DFT results

MGGAC run on RaCd2Bi2 (P-3m1) (remark: doubtful: the gap is so narrow that the bands may be crossed or inverted) finished: computed smallest direct gap = 0.094 eV
DD-PBE0 run on LiNbO3-type LiTaO3, +1.5% uniaxial deformation along [0001] finished: computed smallest direct gap = 5.787 eV; vs expt.: unstrained LiTaO3 (R3c): smallest direct gap 4.9 eV (298 K)
DFT (r2SCAN) run on SiSn (Pnnm, orthorhombic) finished: computed smallest direct gap = 0.429 eV
evGW0@r2SCAN run on CaZn2PBr3 (Pm, monoclinic) finished: computed smallest direct gap = 3.582 eV
MS1 run on KCuCl2 (I-42d) finished: computed smallest direct gap = 1.728 eV
PBEsol0 run on α-quartz SiO2 (P3221) finished: computed smallest direct gap = 8.754 eV; vs expt.: SiO2 (P42/mnm): optical gap 8.75 eV (single crystal, 290 K, optical absorption threshold)
DD-RSH-CAM run on AgAlS2 (P3m1, trigonal), +1.5% equibiaxial strain in (11-20), other strain components zero finished: computed smallest direct gap = 2.998 eV; vs expt.: unstrained AgAlS2 (chalcopyrite, I-42d): band gap 3.13 eV
DD-RSH-CAM run on SiBr4 (I-42m), at 2 GPa finished: computed smallest direct gap = 6.978 eV
hybrid DFT (HSE06) run on In3Al2GaSb6 (P31m), +1.5% biaxial strain in the (0001) plane finished: computed smallest direct gap = 0.648 eV, energy relative to the unstrained cell = 4.840 meV/atom, mean in-plane stress, positive in tension = 1.579 GPa
hybrid DFT (HSE06) run on NaBiSTe (R3m) finished: computed smallest direct gap = 2.087 eV
PBEsol0 run on Pb2AlNbO6 (Fm-3m, cubic), applied [001]–[110] shear of +1.2% finished: computed smallest direct gap = 4.843 eV
sX-LDA run on NaNbO3 (P4mm, tetragonal) finished: computed smallest direct gap = 3.984 eV; vs expt.: NaNbO3 (Pbcm): smallest direct gap 4.45 eV (295 K, spectroscopic ellipsometry)